First-principles data

formula, space group, system, functional, remark, result, experimental value
AgCu4, C2/m, -1% biaxial strain in the (100) plane, DFT (r2SCAN), -, mean atomic volume 12.6 Å^3/atom, -
BaPbTi2O6, P4/mmm, -2.25% biaxial strain in the (001) plane, DFT (LDA), -, mean atomic volume 11.7 Å^3/atom, -
Ga4SeS3, P3m1, "-2.4% biaxial strain in the (0001) plane, other dimensions held", r²SCAN+D3(BJ), -, "strain energy per atom 13.27 meV per atom; average in-plane normal stress (+ tensile, − compressive) -4.003 GPa", -
In4AlP5, R3m, +1% uniaxial strain along [0001], GFN1-xTB (tight binding), -, "strain energy per atom 0.740 meV per atom; σ (uniaxial, tension positive) 0.933 GPa", -
Ge2SSe, Pmn21, -, GW (G₀W₀@PBE), -, calculated Eg 1.11 eV, "Ge2SSe (alloy, Pnma): band gap = 1.28 eV (optical absorption)"
Sn3S4Se2, P-3m1, +0.75% biaxial strain in the (0001) plane, MACE-MPA-0+D3(BJ) (machine-learned potential), -, mean atomic volume 23.9 Å^3/atom, -
BiSbSTe2, R3m, -1% biaxial strain in the (0001) plane, PBE+D3(BJ), doubtful, CBM effective mass 0.28 m0, -
MoZrS4, Cmmm, -, AM05, -, calculated Eg 0.00 eV, -
RuPtS4, Cmmm, at 3 GPa, PET-OMat-S (machine-learned potential), -, mean atomic volume 17.8 Å^3/atom, -
Al5GaAs4Sb2, P1, +1% biaxial strain in the (100) plane, PBE0@PBE, -, calculated Eg 2.12 eV, -
In2AlGaO6, R3, at 12 GPa, DFT-PBEsol, -, a-axis lattice constant 5.136 angstrom; lattice parameter c 13.15 angstrom; theoretical density 7.005 g/cm3; nearest-neighbor distance averaged over all atoms 1.925 angstrom; minimum first-shell distance around Al 1.859 angstrom; first-shell Al bond distance (max.) 1.937 angstrom, -
Ca6SnGeO2, P4/mmm, P4/mmm order with 67% unlike pairs, DFT-PBEsol, -, theoretical density 3.645 g/cm3; nearest-neighbor distance averaged over all atoms 2.557 angstrom, -
FeNiBr4, -, nanosheet, DFT-PBEsol, -, calculated Eg 0.00 eV, -
Ru4Co3, R-3m, -, DFT (LDA), -, "near-Fermi-level density of states (DOS, window half-width ≈ 0.2 eV) 1.440 states/eV per atom; spin polarization P close to the Fermi level 4.10 %; maximum site-projected spin moment 0.350 μB", -
CoAgCuPd, P3m1, +2.4% biaxial strain in the (0001) plane, DFT-PBEsol, -, strain component in the direction normal to (0001) -2.090 %, -
anti-CdCl2-type Cs2O, -, +1% biaxial strain in the (0001) plane, DFT-PBEsol, -, mean atomic volume 34.3 Å^3/atom, unstrained Cs2O (R-3m): volume = 33.10 Å³/atom (diffraction)